Calculated properties

GaSnBi [I4mm], -1% biaxial strain in the (100) plane by hybrid DFT (HSE06) => volume 25.3 A^3/atom
Pd-Al compound Pd$_8$Al [I4/mmm, tetragonal] by MACE-MPA-0 (machine-learned potential) => volume 15.2 A^3/atom
C$_{16}$H$_6$Cl$_2$N$_4$ [P2$_1$/c, monoclinic], pressurized to 1 GPa by r²SCAN+D3(BJ) => volume 10.5 A^3/atom [observed: C16H6Cl2N4 (P21/c) at ambient pressure: volume = 11.69 Å³/atom (296 K, diffraction)]
Sr-Mg-Ag compound SrMgAg$_5$ [I$\bar{4}$m2, tetragonal] by DFT-PBEsol => volume 20.0 A^3/atom
niobium tungsten germanide NbWGe [P4/nmm, tetragonal] by PET-OMat-S (machine-learned potential) => volume 16.8 A^3/atom
Ti-Nb-Mn compound TiNb$_2$Mn$_3$ [P4/mmm, tetragonal], uniaxial strain ε = +3.6% along [001] by DFT (r2SCAN) => volume 14.2 A^3/atom
strontium lead telluride SrPb$_5$Te$_6$ [C2/m, monoclinic] by DFT-PBEsol => volume 33.8 A^3/atom
HfTi$_3$C$_3$Si [R3m, rhombohedral] by MACE-MPA-0 (machine-learned potential) => volume 12.4 A^3/atom
Mn5Fe [Cm], +1.6% biaxial strain in the (100) plane by PET-OMat-S (machine-learned potential) => volume 10.8 A^3/atom
ZrGe$_5$As$_8$ [I$\bar{4}$, tetragonal] by DFT-PBEsol => volume 21.9 A^3/atom
HgCl2 [Pnma], +1.5% biaxial strain in the (100) plane by r²SCAN+D3(BJ) => volume 27.3 A^3/atom [observed: unstrained HgCl2 (Pnma): volume = 27.37 Å³/atom (diffraction)]
Na$_3$Cu$_3$Zn$_2$NiO$_6$ [P31m, trigonal] by PET-OMat-S (machine-learned potential) => volume 12.6 A^3/atom
Au5Zn3 [P4/mmm], at 20 GPa by DFT (r2SCAN) => volume 14.5 A^3/atom
Ta-W compound Ta$_5$W$_2$ [C2/m, monoclinic], (001)-plane biaxial strain: -1.5% by PET-OMat-S (machine-learned potential) => volume 17.4 A^3/atom
Sn4S5Te3 [P3m1], -2% uniaxial strain along [1-100] by r²SCAN+D3(BJ) => volume 26.1 A^3/atom
hexagonal LiO by DFT (LDA) => volume 7.7 A^3/atom [observed: volume = 8.37 Å³/atom (diffraction)]
Ta2W3N5 [Amm2], +1% biaxial strain in the (001) plane by DFT-PBEsol => volume 10.5 A^3/atom
W-Cu compound W$_5$Cu [P4/mmm, tetragonal] by SevenNet-l3i5 (machine-learned potential) => volume 15.6 A^3/atom
Hf4ZrTiN4O6 [Cm] by DFT (r2SCAN) => volume 13.5 A^3/atom
Ba$_3$Tb$_2$O$_5$Cl$_2$ [I4/mmm, tetragonal], (110)-plane biaxial strain: -1.2% by DFT-PBEsol => volume 19.6 A^3/atom
aluminum ruthenium nickel carbide AlRuNi$_2$C [P4/mmm, tetragonal] by DFT (r2SCAN) => volume 11.2 A^3/atom
SnHg$_2$STe$_2$ [P$\bar{3}$m1, trigonal] by DFT (r2SCAN) => volume 26.8 A^3/atom
silver mercury indium telluride AgHgInTe$_3$ [Cm, monoclinic], Cm ordering, 57% unlike pairs by PET-OMat-S (machine-learned potential) => volume 35.9 A^3/atom
stannite Cu2ZnSiTe4 [I-42m] by DFT (r2SCAN) => volume 26.6 A^3/atom